DFT results

With optB88-vdW, we obtain for Ag3Zn2 (space group C2/m) a density of states within about 0.4 eV of the Fermi level of 0.251 states/eV per atom.
Calculations on β-SrCN2 with DFT-PBEsol (remark: without LO-TO splitting) yield a top optical phonon of 2045 cm-1.
Calculations on LaIrH6 (space group R-3m) (+2.4% biaxial (11-20) strain at constant perpendicular cell length) with HISS yield a theoretical band gap of 3.92 eV.
In experiments on unstrained CrSi2 (C40 hexagonal, P6222), the band gap is 0.35 eV (indirect). With GW (G0W0@HSE06), we obtain for C40 CrSi2 (space group P6222) (+3% uniaxial strain along [11-20]) a theoretical band gap of 0.72 eV.
Calculations on AgY2ScC (space group P4/mmm) with DFT (LDA) (remark: doubtful: it includes the strain energy of another functional's geometry) yield an energy of formation of -0.30 eV/atom.
With DFT (LDA), we obtain for TaRu3 (space group P6_3/mmc) a volume of 14.1 Å³/atom.
With DFT-r2SCAN, we obtain for MoP (space group P-6m2) a lowest optical phonon at the zone centre (negative if imaginary) of 398.8 cm⁻¹, a resistivity from phonons at 300 K (in the basal plane) of 12.47 μΩ cm, a resistivity from phonons at 300 K (along c) of 9.162 μΩ cm, an electron-phonon coupling constant λ of 0.280 and an electrons' mean free path at 300 K of 10.63 nm.
When unstrained SnS (orthorhombic layered, Pnma) is measured, the smallest direct gap is 1.33 eV (single crystal, 300 K, spectroscopic ellipsometry). Calculations on α-SnS (space group Pnma) (biaxial ε∥ = +2.4%, (010) plane) with DFT (LDA) yield a theoretical smallest direct gap of 1.283 eV.
With HISS, we obtain for Zn2TiSe2S2 (space group Fmm2) a mean electron mass of 0.60 m_e.
With TASK, we obtain for CoNi3Pd2 (space group P3m1) a net moment of 0.77 μB/atom.
With DFT-r2SCAN, we obtain for Cr2Ru (space group Fd-3m) a density of states within about 0.4 eV of the Fermi level of 0.777 states/eV per atom.
With rVV10, we obtain for I (space group P2/c) (-2% biaxial strain in the (001) plane) an energy relative to the unstrained cell of 1.189 meV/atom and a mean in-plane stress, positive in tension of -0.229 GPa.
Calculations on Rb2MgZnF6 (space group Fm-3m) with DFT-r2SCAN yield a volume of 13.6 Å³/atom.
Experimentally, unstrained MgTe (F-43m) has a band gap of 3.5 eV (quoted in the Experimental column of Table 1). Calculations on NiAs-type MgTe (space group P63/mmc) (+0.5% biaxial strain in the (0001) plane) with TPSSh yield a theoretical smallest direct gap of 2.678 eV.
With DFT-r2SCAN, we obtain for Ta2Nb2CN3 (space group Amm2) an energy of formation of -1.10 eV/atom.
With DFT (LDA), we obtain for Na2RuO2Cl4 (space group I4/mmm) (remark: doubtful) a hole mass (harmonic mean over directions) of 1.931 m_e.
Calculations on NbPt3 (space group Pm-3m) (-0.5% biaxial strain in the (001) plane) with BEEF-vdW yield a lowest optical phonon at the zone centre (negative if imaginary) of 96.99 cm⁻¹.
Calculations on Au2CuAl3 (space group P-3m1) with EAM (force field) (remark: doubtful: the cell is unstable against strain in DFT) yield an elastic constant C11 of 103.4 GPa, an elastic constant C12 of 70.49 GPa, an elastic constant C13 of 55.84 GPa, an elastic constant C33 of 122.3 GPa and an elastic constant C44 of 1.91 GPa.
With GFN1-xTB (tight binding), we obtain for rock-salt InP (biaxial ε∥ = -0.5%, (110) plane) an energy relative to the unstrained cell of 0.516 meV/atom and a mean in-plane stress, positive in tension of -0.925 GPa.
With DFT-PBEsol, we obtain for ZrAuGa (space group F-43m) (remark: doubtful) a mean electronic relative permittivity of 22.39, a mean lattice thermal conductivity at 300 K of 15.10 W/(m K), a mean lattice thermal conductivity at 300 K with a single isotope of each element of 15.29 W/(m K) and a long-wavelength refractive index (mean over directions) of 4.731.
With r²SCAN+rVV10, we obtain for BaAu2Si (space group Pmmn) a volume of 24.6 Å³/atom.
Calculations on Na2MnSnCl6 (space group R3) with PET-OMat-S (machine-learned potential) yield a lowest optical phonon at the zone centre (negative if imaginary) of 69.58 cm⁻¹.
With HSEsol, we obtain for CoCuAu8 (space group Cmmm) (remark: not the ground state; doubtful) a volume of 16.0 Å³/atom.
Calculations on PtIrSi (space group F-43m) with MS-PBEl yield a density of states within about 0.2 eV of the Fermi level of 0.286 states/eV per atom and a mean Fermi velocity of 10.83 10⁵ m/s.